Q: What does r2SCAN give for Sc6ZnTe2 (P-62m)?
A: The volume per atom is 22.3 A^3/atom.

Task: estimate the r2SCAN result for Hf15VO32 (P1).
Answer: volume per atom 11.1 A^3/atom

Q: What does r2SCAN+rVV10 give for Cu₉Se₈ (R3m, #160)?
A: The volume per atom is 19.2 A^3/atom.

Q: What does HSE06 give for Sr₆YCr(BO₃)₆ (R3̄, #148)?
A: The volume per atom is 12.3 A^3/atom.

Q: What does r2SCAN give for Ti₇WAl₂₄ (P4/mmm, #123)?
A: The volume per atom is 15.5 A^3/atom.

Q: What does r2SCAN give for Ba₃AlSb₃ (Cmce, #64)?
A: The volume per atom is 39.2 A^3/atom.

Task: estimate the r2SCAN result for ThAlGe (Cmcm, #63).
Answer: volume per atom 22.2 A^3/atom

Task: estimate the r2SCAN+rVV10 result for Zn₅TeSe₄ (I4̄, #82).
Answer: volume per atom 23.5 A^3/atom

Task: estimate the r2SCAN+U result for Sr7Cu16FeO24 (C2).
Answer: volume per atom 13.0 A^3/atom

Task: estimate the r2SCAN result for CaAl₂Ge₂ (I4/mmm, #139).
Answer: volume per atom 20.9 A^3/atom
Experiment gives CaAl2Ge2 (P-3m1) a volume of 21.68 Å³/atom (293 K, diffraction).

Q: What does r2SCAN give for BaMg4Si2 (P42/mnm)?
A: The volume per atom is 23.8 A^3/atom.

Q: What does r2SCAN give for Ru₅ZnSi₄ (P4/mmm, #123)?
A: The volume per atom is 12.6 A^3/atom.

Task: estimate the HSEsol result for BiIn₈Ga₁₆Al₇O₄₈ (C2, #5).
Answer: volume per atom 11.0 A^3/atom

Task: estimate the r2SCAN+U result for Li₂BaMnV₂O₈ (P3̄, #147).
Answer: volume per atom 12.5 A^3/atom
As measured, it has a volume of 12.64 Å³/atom (293 K, diffraction).

Task: estimate the r2SCAN+rVV10 result for vulcanite CuTe (spin-paired calculation).
Answer: volume per atom 22.8 A^3/atom
When CuTe (Pmmn) is measured, the volume is 21.37 Å³/atom (diffraction).

Task: estimate the r2SCAN+U result for Ag₂NiAlF₇ weberite.
Answer: volume per atom 12.5 A^3/atom